Calculated properties

PBEsol+SOC gives MnSn4 (Fmmm) a net spin moment of 0.00 μB per atom.
vdW-DF-cx gives SrRhIrGe2 (I-4m2) (+1.5% biaxial strain in the (110) plane, other dimensions held) a D(E) averaged from about 0.2 eV below to about 0.2 eV above EF of 0.284 states/eV per atom, a strain energy Es of 6.526 meV per atom and an average in-plane stress (σxx + σyy)/2 (tensile > 0) of 3.457 GPa.
DFT (LDA) predicts that MgAsF5 (Immm) (remark: doubtful: it includes the strain energy of another functional's geometry) has a heat of formation of -2.71 eV/atom.
hybrid DFT (HSE06) gives SrGaTaO5 (C2/c) a smallest first-neighbour distance of gallium of 1.842 angstrom and a maximum first-shell bond length around gallium of 1.845 angstrom.
DFT (r2SCAN) gives GaBPAs (Pmm2) a calculated minimum direct band gap of 0.653 eV.
DFT-PBEsol predicts that CdS (P3m1) has a calculated bandgap energy of 1.03 eV. When CdS (wurtzite, P63mc) is measured, the band gap is 2.45 eV.
SG4 predicts that Pb4Sb6S13 (P1) (at 1 GPa) has an electron effective mass of 0.32 mₑ.
CHGNet 0.3.0+D3(BJ) (machine-learned potential) gives SeO2 (P212121) (+1.2% shear strain between [100] and [001]) a strain energy Es of 0.080 meV per atom and a tangential stress of 0.181 GPa.
r²SCAN+D3(BJ) gives C21H12OTe2 (P2/c) (remark: doubtful: the cells may differ in a second way, such as a distortion that only some of them made, so their differences needn't come from the stated change) a volume of 11.4 Å3/atom.
PET-OMat-S (machine-learned potential) gives ThFe2Si2 (I4/mmm) (-2.4% uniaxial strain along [100]) (remark: without LO-TO splitting) a highest optical phonon frequency at Γ of 425 cm-1.
DFT-PBEsol predicts that corundum-type V2O3 has a D(E) averaged from about 0.2 eV below to about 0.2 eV above EF of 0.306 states/eV per atom, an electron spin polarization in an energy window around EF of 22.42 % and a maximum site-projected spin moment of 1.013 Bohr magnetons. In the lab, it shows an ordered moment of 1.2 μB (for V).
hybrid DFT (HSE06) predicts that ScZr2Au3Al3 (Amm2) has a volume of 18.5 Å3/atom.
SCAN+rVV10 gives CdZn3Se4 (P-4m2) a calculated bandgap energy of 1.47 eV. As measured, CdZn3Se4 (alloy, F-43m) has a band gap of 2.46 eV (film, 15 K, photoluminescence).
LAK gives V5Ru4Co (P4/mmm) a net spin moment of 0.55 μB per atom.
DFT-PBEsol gives CuSbAs2 (I-42d) (+1.5% biaxial strain in the (001) plane) a D(E) averaged from about 0.2 eV below to about 0.2 eV above EF of 0.168 states/eV per atom, a strain energy Es of 2.643 meV per atom and an average in-plane stress (σxx + σyy)/2 (tensile > 0) of 1.200 GPa.
DFT-PBEsol gives HgGeS (Pmn21) (remark: without LO-TO splitting) a highest optical phonon frequency at Γ of 282 cm-1.